compound & space group & system & theory & remark & result & measured \\
\hline
SnWSe4 & P2/m & - & rev-vdW-DF2 & - & mean atomic volume 24.0 Å³ per atom & - \\
monoclinic MoSi$_4$Zr & No. 3 & uniaxial strain ε = +1.6% along [001] & GGA-PBE & - & lattice parameter a 4.799 Å; unit-cell parameter b 6.628 Å; c lattice constant 8.589 Å; mass per unit volume 5.462 g/cm³; average nearest-neighbor distance 2.578 Å; min. Zr–1NN distance 2.648 Å & - \\
CsCl-type AlCo & - & - & GGA-PBE & - & elastic constant C$_{44}$ 142.0 GPa; polycrystalline Poisson's ratio ν (Hill average) 0.249; isotropic aggregate V$_P$ 7.306 km s⁻¹; polycrystalline transverse sound velocity 4.223 km s⁻¹; Debye temperature from elastic wave velocities 615.4 K & Debye temperature = 630 K (calorimetric, adiabatic low-temperature calorimetry) \\
tetragonal ordered In$_{0.75}$Ga$_{0.25}$Te & No. 97 & (001) biaxial strain, ε = +2% & MACE-MPA-0 (machine-learned potential) & - & strain energy 3.170 meV per atom; avg. in-plane stress (+ = tension) 0.764 GPa & - \\
OSn & - & 2D form & GGA-PBEsol & doubtful & m$_e$* 0.41 m_0 & - \\
diamond cubic Si & No. 227 & - & PET-OMAD-S (machine-learned potential) & - & Vickers hardness (empirical model) 7.660 GPa; isotropic aggregate V$_P$ 8.177 km s⁻¹; polycrystalline transverse sound velocity 4.671 km s⁻¹; Debye temperature from elastic wave velocities 568.7 K & Knoop hardness = 1150 kgf/mm², or 11.28 GPa (diamond, 300 K), longitudinal speed of sound = 8.97 km/s, transverse speed of sound = 5.35 km/s (298 K, isotropic average from elastic moduli), Debye temperature = 640 K (diamond, 300 K) \\
cubic SrTiO3 & Pm-3m & +2.25% uniaxial strain along [111] & GGA-PBE & - & calculated minimum vertical band gap 2.129 eV & unstrained SrTiO3 (cubic perovskite, Pm-3m): smallest direct gap = 3.75 eV \\
trigonal Cu$_4$Ga$_3$O$_8$Sc & No. 164 & - & GGA-PBE & - & calculated minimum vertical band gap 1.378 eV & - \\